Calculated properties

cesium hexafluoroniobate (No. 148)
functional: r2SCAN
D_calc: 3.90 g/cm3
E_hull (compound itself excluded from the hull): -39 meV/atom
cohesive energy: 4.95 eV per atom

Cu5 K1 Te3 (No. 156)
functional: r2SCAN+rVV10
net magnetization: 0.0 Bohr magnetons per atom

Br3 I3 La2 (No. 174)
functional: HSE06
theoretical E_g^dir: 3.76 eV

Ge2 Li1 N3 (No. 9)
functional: r2SCAN
D_calc: 4.93 g/cm3
cohesive energy: 4.36 eV per atom

B6 Nb5 S6 Ti1 (No. 157), compare: mixture
functional: RPBE against the same mixture
RPBE reaction energy for formation from the competing phases: 15 meV/atom

Ge1 Ir1 Nb1 (No. 62), compare: structure
functional: PBEsol
volume calculated with the PBEsol functional: 15.36 Å^3/atom
formation energy calculated with the PBEsol functional: -0.575 eV per atom
measured: volume = 15.52 Å³/atom (diffraction)

Sm3Lu6Pd6H (R3), no spin
functional: r2SCAN
volume per atom: 22 Å^3/atom

zinc blende ZnPo
functional: r2SCAN+rVV10
volume per atom: 31 Å^3/atom
measured: volume = 31.39 Å³/atom (diffraction)

TaP (I41md)
functional: r2SCAN+rVV10
volume per atom: 16 Å^3/atom

Al2 P1 S2 Tl1 (No. 115)
functional: rev-vdW-DF2
theoretical band-gap energy: 1.5 eV

Rh2 Y1 Zr1 (No. 221)
functional: r2SCAN+rVV10
D_calc: 8.59 g/cm3
E_hull (compound itself excluded from the hull): 31 meV/atom
cohesive energy: 6.32 eV per atom
N(E_F): 0.71 per eV per atom

Li3 O5 Tc1 (No. 2)
functional: r2SCAN+rVV10
volume per atom: 11 Å^3/atom

20 um 2H-BP with 4E15/cm3 doping
functional: Quantum ESPRESSO (PBE)
remark: an upper limit
log10 of the tunneling current at the breakdown voltage: -20 A/cm²

cotunnite HfO2 (Pnma)
functional: HSE06
theoretical E_g^dir: 4.98 eV
measured: HfO2 (phase not stated): smallest direct gap = 5.9 eV

system GaSb
functional: HSE with spin-orbit coupling, exact exchange interpolated by composition
height of the lowest X or L conduction-band minimum: 0.167 eV

Al1 As8 Si5 (001) (No. 111), alternative slab cut
functional: r2SCAN
surface formation energy: 0.7 J/m2